Calculated properties

Formula	Space group	expt.	Method	Result
Ra2SrMoO6	I4/m	-	DFT-HSE06	calculated least direct gap 3.53 eV
Sn5N2Se10	I-4	-	DFT-HSE06	calculated least direct gap 2.63 eV
ThTe3	P21/m	-	DFT-HSE06	calculated least direct gap 1.11 eV
CsRbPt	Pnma	-	DFT-HSE06	calculated least direct gap 2.41 eV
ThAl2CdO6	R32	-	DFT-HSE06	calculated least direct gap 4.67 eV
LiTcO4	P2/c	-	DFT-r2SCAN	calculated least direct gap 2.09 eV
ZnBiO2Cl	P4mm	-	r2SCAN+rVV10	calculated least direct gap 3.30 eV
CrNaF4	Fdd2	-	r2SCAN+U	calculated least direct gap 3.61 eV
Ag3SbS4	R3c	-	DFT-r2SCAN	calculated least direct gap 0.72 eV
Lu2ZrO5	C2/m	-	DFT-r2SCAN	calculated least direct gap 3.43 eV
AgTeS	Cc	-	DFT-HSE06	calculated least direct gap 1.79 eV
Ca2Li2Te3	R-3m	-	DFT-PBE	calculated least direct gap 2.91 eV
Zn2Li7F11	P1	-	DFT-r2SCAN	calculated least direct gap 6.65 eV
InAgTe2	Cmmm	InAgTe2 (I-42d): smallest direct gap = 1.12 eV (300 K, absorption)	DFT-HSE06	calculated least direct gap 0.72 eV
Zn2Si2AsP3	Pc	-	r2SCANh	calculated least direct gap 2.22 eV; density 3.78 g/cm³; energy above competing phases 11 meV/atom
SnMgNa2	P63/mmc	-	DFT-r2SCAN	calculated least direct gap 0.49 eV
CsLiN2H4	P6222	-	DFT-r2SCAN	calculated least direct gap 2.90 eV
BeF2	I-42d	BeF2 (amorphous, glass): density = 1.982 g/cm³	DFT-HSE06	calculated least direct gap 10.42 eV; density 1.93 g/cm³; energy above competing phases -2002 meV/atom
ZrScLiO4	P21	-	DFT-HSE06	calculated least direct gap 5.96 eV
CsMgF3	Pm-3m	-	DFT-HSE06	calculated least direct gap 9.20 eV
T-TaYO4	I41/a	TaYO4 (C2/c): optical gap = 5.0 eV (single crystal, absorption edge from Tauc plots of polarized transmittance)	DFT-HSE06	calculated least direct gap 6.38 eV
TiCaNaF6	P-31c	-	DFT-r2SCAN	calculated least direct gap 1.01 eV
CsAg2I3	P-4m2	-	DFT-HSE06	calculated least direct gap 3.07 eV
Au2O4C	P-1	-	DFT-HSE06	calculated least direct gap 1.48 eV